crystal	space group	case	expt.	theory	remark	result
Mg2 Mn2 Nb2 O9	No. 165	-	-	PBE+U	-	maximum site-projected spin moment 4.590 μ_B
InAsO4 (indium orthoarsenate)	No. 152	+2.4% biaxial strain in (0001), no Poisson relaxation	-	DFT-PBEsol	-	mean NN distance 1.774 Å; minimum first-shell coordination distance d_min of O 1.720 Å; maximum first-shell bond length around oxygen 1.720 Å
Si2CGe	P3m1	-	-	GFN1-xTB (tight binding)	-	mean atomic volume 17 Å3/atom
As1 In6 P4 Sb1	No. 6	-	-	DFT-PBEsol	-	mean atomic volume 27 Å3/atom
Ni1 Pt1 Sn2 Zr2	No. 160	-3% uniaxial strain parallel to [1-100]	-	PET-MAD-S 1.6 (machine-learned potential)	-	E_strain 8.830 meV per atom; σ_uniaxial (tensile > 0) -4.714 GPa
La2PtO4	I4/mmm	-	-	DFT-PBE	-	mass density 8.251 g/cm3; mean NN distance 2.089 Å; cell length a 3.961 Å; lattice parameter c 13.77 Å; mean Pt-site bond distance (CN = 4) 1.980 Å
Cl1 Cs1 H1 K1	No. 99	-	-	DFT-r2SCAN	-	orientationally averaged effective hole mass (harmonic average) 1.142 mₑ
β-trigermanium tetranitride	No. 176	+3% biaxial strain in (0001), no Poisson relaxation	-	HSE06@PBE	-	calculated band-gap energy 2.7 eV
S1 Se1 Sn1	-	sheet	-	DFT-r2SCAN	-	wavenumber of the lowest-lying optical phonon at the Brillouin zone centre (negative if imaginary) -106.2 cm^-1
CrNiSe2	P-3m1	+1.6% uniaxial strain along [1-100]	-	DFT-PBEsol	-	cell length a 3.633 Å; lattice parameter c 5.514 Å; mass density 7.151 g/cm3; mean NN distance 2.483 Å; minimum first-shell coordination distance d_min of Se 2.472 Å; maximum first-shell bond length around selenium 2.527 Å
TaCo2Al	P4/mmm	-	-	DFT-r2SCAN	-	wavenumber of the lowest-lying optical phonon at the Brillouin zone centre (negative if imaginary) 145.7 cm^-1
lime (CaO)	-	-	shear modulus = 81.2 GPa (lime, 298 K, isotropic average), Young's modulus = 181 GPa (polycrystal, 273 K), C11 = 220.5 GPa (lime, single crystal, 298 K), C12 = 57.67 GPa (single crystal, 300 K, resonant ultrasound spectroscopy)	revPBE+D3(BJ)	-	orientationally averaged effective hole mass (harmonic average) 0.868 mₑ; G_Hill 79.51 GPa; Young's modulus E in the Hill approximation 192.5 GPa; elastic constant C11 228.3 GPa; elastic constant C12 51.96 GPa
chalcopyrite CGSe	-	-	bulk modulus = 71 GPa (chalcopyrite)	WC	-	compression modulus 66 GPa
LaScO3 (lanthanum scandium oxide)	No. 11	-	-	DFT-PBE	-	conduction-band effective mass 0.78 mₑ
Ge1 Ir1 Ni1 Si1	No. 6	-	-	SevenNet-0 (machine-learned potential)	doubtful: it relaxed to a cell whose proportions differ from the given one's by over 8%	mean atomic volume 14 Å3/atom
LaYO3 (lanthanum yttriate)	No. 164	under biaxial strain of +0.8% in the (0001) plane	-	DFT (LDA)	-	out-of-plane strain ε⊥ for the (0001) orientation -1.006 %
Ga3 In1 Se4	No. 8	-	-	PBE+D3(BJ)	-	orientationally averaged effective hole mass (harmonic average) 0.173 mₑ
Ge1 Si7	No. 160	under biaxial strain of -1.6% in the (0001) plane	-	PET-OMat-S (machine-learned potential)	-	E_strain 6.770 meV per atom; average in-plane normal stress (+ tensile, − compressive) -3.357 GPa
Ag1 Mo1	No. 65	under biaxial strain of +0.8% in the (001) plane	-	MACE-MPA-0 (machine-learned potential)	-	E_strain 2.381 meV per atom; average in-plane normal stress (+ tensile, − compressive) 2.838 GPa
Al1 As1 Ga1 Sb1	No. 156	-	-	PBE+D4	doubtful: the gap is so narrow that the bands may be inverted	conduction-band effective mass 0.12 mₑ
B1 lithium chloride	-	-	volume = 17.00 Å³/atom (diffraction)	PET-MAD-S 1.6 (machine-learned potential)	-	mean atomic volume 17 Å3/atom
ZnGeN2	R3m	at 7.5 GPa	-	DFT-PBEsol	-	cell length a 3.139 Å; lattice parameter c 15.54 Å; mass density 6.236 g/cm3; mean NN distance 1.852 Å; maximum first-shell bond length around nitrogen 2.035 Å; ΔV/V -4.075 %
C6 Pb1 Si5	No. 156	-	-	GFN1-xTB (tight binding)	-	elastic-constant Debye temperature TD 708.8 K
2H-stannic sulfide	-	under biaxial strain of -0.5% in the (0001) plane	unstrained SnS2 (P-3m1): band gap = 2.31 eV	LDA (VWN)	-	calculated band-gap energy 1.1 eV
Au3 Cu4	No. 44	under biaxial strain of -2% in the (001) plane	-	DFT-PBEsol	doubtful	out-of-plane strain ε⊥ for the (001) orientation 3.249 %
NiAl	P-3m1	-	NiAl (Pm-3m): volume = 11.96 Å³/atom (diffraction)	DFT-PBEsol	-	mean atomic volume 13 Å3/atom
TaP	P-6m2	at 2.5 GPa	-	DFT-PBEsol	-	density of states N(E) averaged over approximately EF ± 0.2 eV 0.144 states/eV per atom
Na2Au	I4/mcm	-	-	DFT-PBEsol	-	density of states N(E) averaged over approximately EF ± 0.2 eV 0.306 states/eV per atom
ZrCo6Ge3Si3	P-6m2	-	-	DFT-r2SCAN	-	mean atomic volume 12 Å3/atom
Ge1 O8 Sn1 Ti2	No. 143	-	-	DFT (LDA)	doubtful	conduction-band effective mass 3.23 mₑ
zincblende zinc monosulfide	-	under biaxial strain of -0.5% in the (111) plane	unstrained ZnS (F-43m): volume = 19.09 Å³/atom (diffraction)	DFT (LDA)	-	mean atomic volume 18 Å3/atom
Re1 S4 W1	No. 11	under an applied pressure of 2 GPa	-	LAK	-	density of states N(E) averaged over approximately EF ± 0.4 eV 0.289 states/eV per atom